DFT results

AlW<sub>4</sub>Nb<sub>2</sub>Ta in P4/mmm, +2.4% biaxial strain in the (110) plane by DFT (r2SCAN) => calculated E<sub>gap</sub> 0.00 eV
ordered Ba<sub>0.5</sub>Sr<sub>0.5</sub>TiO<sub>3</sub> in Cm by rigid-ion Morse (force field) => relative total energy (P4/mmm phase taken as zero) 0.00 meV/atom
Al<sub>6</sub>CuAg<sub>2</sub>NiCo<sub>2</sub> in Pmm2 by DFT-PBEsol => mean atomic volume 13.1 Å³ per atom
MnSbS<sub>3</sub> in R-3, -2.4% biaxial strain in the (0001) plane by rVV10 => lattice strain perpendicular to the (0001) planes 2.108 %
ordered CdSe<sub>0.5</sub>Te<sub>0.5</sub> in R3m, -1% biaxial strain in the (0001) plane by DFT-PBE (remark: doubtful: the gap is so narrow that the bands may be crossed or inverted) => calculated E<sub>gap</sub> 0.14 eV
ordered AlAs<sub>0.25</sub>Sb<sub>0.75</sub> in Cm, -0.75% biaxial strain in the (010) plane by DFT-PBE => mean atomic volume 28.5 Å³ per atom
ScSbSe<sub>2</sub>Te in R3m, +1.5% uniaxial strain along [1-100] by MACE-MPA-0+D3(BJ) (machine-learned potential) => mean atomic volume 26.4 Å³ per atom
ordered SnS<sub>0.5</sub>Te<sub>0.25</sub>Se<sub>0.25</sub> in Pm by mBJ => hole conductivity effective mass (directional harmonic mean) 0.402 mₑ
O3-ScNaO<sub>2</sub>, +2.4% uniaxial strain along [0001] by DFT-PBE (remark: without LO-TO splitting) => maximum zone-center phonon frequency (no LO-TO splitting) 511 cm-1
rock salt sodium bromide by hybrid DFT (HSE06) => calculated direct band gap 5.438 eV [experiment: band gap 7.5 eV (NaCl structure)]
33R-carborundum, -3% uniaxial strain along [1-100] by DFT (LDA) (remark: doubtful) => strain energy E<sub>s</sub> 14.08 meV/atom
SrSi<sub>2</sub> (strontium disilicide) in P4<sub>1</sub>32 by DFT-PBEsol (remark: without LO-TO splitting) => maximum zone-center phonon frequency (no LO-TO splitting) 420 cm-1
ordered AlP<sub>0.5</sub>As<sub>0.5</sub> in R3m, +4.5% biaxial strain in the (0001) plane by DFT-PBEsol => lattice parameter a 4.119 angstrom, unit cell dimension c 18.88 angstrom, calculated density 2.872 g/cm3, average nearest-neighbor distance ⟨d<sub>NN</sub>⟩ 2.418 angstrom, shortest Al–neighbor distance in the first coordination shell 2.374 angstrom, first-shell Al bond distance (max.) 2.502 angstrom
ordered Sn<sub>0.75</sub>Ge<sub>0.25</sub>O<sub>2</sub> in Cmmm by DFT-PBE => lattice parameter a 6.692 angstrom, b lattice parameter 6.722 angstrom, unit cell dimension c 6.321 angstrom, calculated density 6.503 g/cm3, average nearest-neighbor distance ⟨d<sub>NN</sub>⟩ 1.995 angstrom, shortest Sn–neighbor distance in the first coordination shell 2.059 angstrom
chalcopyrite zinc germanium diarsenide, -2% uniaxial strain along [001] by PBE+D3(BJ) => calculated E<sub>gap</sub> 0.15 eV [experiment: unstrained ZnGeAs2 (chalcopyrite, I-42d): band gap 1.15 eV (at Γ)]
ordered Si<sub>0.5</sub>Ge<sub>0.5</sub>O<sub>2</sub> in F-43m by LAK => heat of formation -2.33 eV per atom
Co<sub>2</sub>KSe<sub>2</sub> in I4/mmm by DFT-PBEsol => mean atomic volume 18.9 Å³ per atom
CsZn4As3 in P4/mmm, on the lattice of RbZn4As3 by DFT (r2SCAN) => average nearest-neighbor distance ⟨d<sub>NN</sub>⟩ 2.648 angstrom, average distance from the Cs site to its 20 nearest neighbors 3.963 angstrom
ordered TaW<sub>0.5</sub>Mo<sub>1.5</sub>C<sub>3</sub> in Cm by PET-OMat-S (machine-learned potential) => mean atomic volume 10.8 Å³ per atom
YGa2AlN4 in Pm, +0.8% uniaxial strain along [100] by DFT-PBEsol => strain energy E<sub>s</sub> 0.423 meV/atom, σ (uniaxial, tension positive) 1.426 GPa
GaAlN2 in P3m1, -0.8% biaxial strain in the (11-20) plane by DFT-PBE => calculated direct band gap 2.635 eV
Ba<sub>2</sub>FeTaO<sub>6</sub> (barium iron tantalate) in P4/mmm, no spin by DFT (r2SCAN) (remark: doubtful: it includes the strain energy of another functional's geometry) => E − E<sub>FM</sub> (reference started ferromagnetic) 1833 meV per Fe atom
YCaNa<sub>3</sub>Se<sub>4</sub> in P-43m by DFT-PBEsol (remark: without LO-TO splitting) => maximum zone-center phonon frequency (no LO-TO splitting) 263 cm-1
Al<sub>2</sub>CuMg in Cmcm by DFT-PBE => lattice parameter a 4.031 angstrom, b lattice parameter 9.303 angstrom, unit cell dimension c 7.111 angstrom, calculated density 3.532 g/cm3, average nearest-neighbor distance ⟨d<sub>NN</sub>⟩ 2.547 angstrom, shortest Al–neighbor distance in the first coordination shell 2.513 angstrom [experiment: a = 4.012, b = 9.265, c = 7.124 Å (diffraction, on the paper's own axes)]
NiCo<sub>3</sub>Si<sub>8</sub> in Cmmm by PET-OMat-S (machine-learned potential) => heat of formation -0.44 eV per atom
SrGdCu10 in P6/mmm by SevenNet-0 (machine-learned potential) => isotropic shear modulus μ (Hill approximation) 32.91 GPa, Hill-averaged Young's modulus 88.63 GPa, c<sub>11</sub> 130.8 GPa, c<sub>12</sub> 73.77 GPa, c<sub>13</sub> 74.66 GPa, c<sub>33</sub> 165.4 GPa
antiperovskite InLa<sub>3</sub>C by MACE-MPA-0 (machine-learned potential) => mean atomic volume 27.7 Å³ per atom
CuTi in P4/nmm, -4.5% biaxial strain in the (001) plane by EAM (force field) => mean atomic volume 14.6 Å³ per atom [experiment: unstrained CuTi (P4/nmm): volume 14.22 Å³/atom (diffraction)]
Cd4SSe2Te in Pm, +1.5% biaxial strain in the (010) plane by DFT-PBEsol => first-shell Te bond distance (max.) 2.810 angstrom, lattice strain perpendicular to the (010) planes -1.529 %
ordered TiVSi<sub>1.5</sub>Ge<sub>0.5</sub> in Pm, -2.4% uniaxial strain along [100] by DFT-PBE => mean atomic volume 14.3 Å³ per atom
C2Si3 in Imm2 by DFT-PBEsol => calculated density 3.045 g/cm3, average nearest-neighbor distance ⟨d<sub>NN</sub>⟩ 1.842 angstrom, lattice parameter a 2.903 angstrom, b lattice parameter 16.87 angstrom, unit cell dimension c 4.822 angstrom, average distance from the C site to its 4 nearest neighbors 1.841 angstrom
Cu3AsSe2S2 in Cmm2, on the lattice of Cu3TaSe2S2 by DFT-PBE (remark: doubtful) => average DOS within approximately ±0.2 eV of the Fermi level 0.351 states/eV per atom